DFT results

According to r2SCAN+rVV10, 2H-niobium diselenide has a plasma energy ħω_p of 1.53 eV, a r.m.s. Fermi speed of 2.73 ×10⁵ m/s, an electrical resistivity times electron MFP of 64.3 ×10⁻¹⁶ Ω m², a minimum plasma frequency of 1.33 eV, a Drude plasma energy (maximum over directions) of 1.62 eV and a resistivity–mean free path product along the best axis of 57.7 ×10⁻¹⁶ Ω m². When it is measured, the plasma energy is 2.71 eV (in the basal plane, from the integrated optical conductivity, on a single crystal). At the r2SCAN meta-GGA level, Zr4In2CN in P-3m1 shows a plasma energy ħω_p of 3.35 eV, a r.m.s. Fermi speed of 4.76 ×10⁵ m/s, an electrical resistivity times electron MFP of 22.6 ×10⁻¹⁶ Ω m², a minimum plasma frequency of 2.30 eV, a Drude plasma energy (maximum over directions) of 3.77 eV and a resistivity–mean free path product along the best axis of 17.8 ×10⁻¹⁶ Ω m². According to r2SCAN meta-GGA, Ti3MoGa in C2/m has a plasma energy ħω_p of 1.81 eV, a r.m.s. Fermi speed of 1.66 ×10⁵ m/s, an electrical resistivity times electron MFP of 26.8 ×10⁻¹⁶ Ω m², a minimum plasma frequency of 1.52 eV, a Drude plasma energy (maximum over directions) of 2.11 eV and a resistivity–mean free path product along the best axis of 19.8 ×10⁻¹⁶ Ω m². At the r2SCAN+U level, LiCuPu2O8 in Cmmm shows a plasma energy ħω_p of 0.98 eV, a r.m.s. Fermi speed of 3.50 ×10⁵ m/s, an electrical resistivity times electron MFP of 197 ×10⁻¹⁶ Ω m², a minimum plasma frequency of 0.03 eV, a Drude plasma energy (maximum over directions) of 1.68 eV and a resistivity–mean free path product along the best axis of 67.0 ×10⁻¹⁶ Ω m².